Calculated properties

We ran vdW-DF-cx on Pb_Ga in monoclinic AlGaO3 (16.7% Pb doping) and found that its computed widest gap near the Fermi level is 1.343 eV and its computed gap between filled and empty levels is 0.000 eV. Measurements on AlGaO3 (alloy, R-3c) find a band gap of 6.45 eV (film, XPS energy-loss onset).
We ran DFT (LDA) on Ta_W in MoWSe3Te (#156) (1/4 substitution) and found that its computed widest gap near the Fermi level is 0.419 eV and its computed gap between filled and empty levels is 0.000 eV.
We ran MS2 on P_Se in HfSe2 (#164) ((0001)-oriented, in-plane biaxial strain of -0.75%, 1 of 18 sites doped) and found that its computed widest gap near the Fermi level is 0.263 eV and its computed gap between filled and empty levels is 0.000 eV. Experiment gives undoped HfSe2 (P-3m1) a band gap of 1.0 eV (295 K, scanning tunnelling spectroscopy).
When Al4GaPAs4 (#160) is calculated with r2SCANh+D4, the computed widest gap near the Fermi level is 2.102 eV and the computed gap between filled and empty levels is 2.102 eV.
When Bi substituting for V in HfVO4 (Pmn21) (1 in 4) is calculated with r2SCAN+rVV10, the computed widest gap near the Fermi level is 0.609 eV and the computed gap between filled and empty levels is 0.609 eV.
We ran DFT-PBE on Al2MgO4 (#74) and found that its computed widest gap near the Fermi level is 4.765 eV and its computed gap between filled and empty levels is 4.765 eV.
We ran HSE06@PBE on N_O (site 5 of 6) in YLa3O6 (#8) (8.33% N doping) and found that its computed widest gap near the Fermi level is 3.311 eV, its computed gap between filled and empty levels is 1.593 eV, its net spin moment of the cell is 1 μB and its largest spin moment on one atom is 0.238 μB.
When S_N (site 4 of 4) in alpha-Si3N4 (1/16 substitution) is calculated with r2SCAN+D3(BJ), the computed widest gap near the Fermi level is 4.517 eV and the computed gap between filled and empty levels is 0.000 eV. Experiment gives undoped Si3N4 (P31c) an optical gap of 5.6 eV (powder, diffuse reflectance edge).
We ran HSE06@PBE on GeSi5N8 (Pm) and found that its computed widest gap near the Fermi level is 5.436 eV and its computed gap between filled and empty levels is 5.436 eV.
When ScYSi2O7 (#5) is calculated with DFT-r2SCAN, the computed widest gap near the Fermi level is 5.293 eV and the computed gap between filled and empty levels is 5.293 eV.
We ran PBE0 on Mn_Zn in schafarzikite-type ZnSb2O4 (1/4 substitution) (remark: doubtful) and found that its computed widest gap near the Fermi level is 3.164 eV.
We ran PBE+D3 on Si_Ga in AlGaIn2N4 (#8) (16.7% Si doping) and found that its computed widest gap near the Fermi level is 0.856 eV and its computed gap between filled and empty levels is 0.000 eV.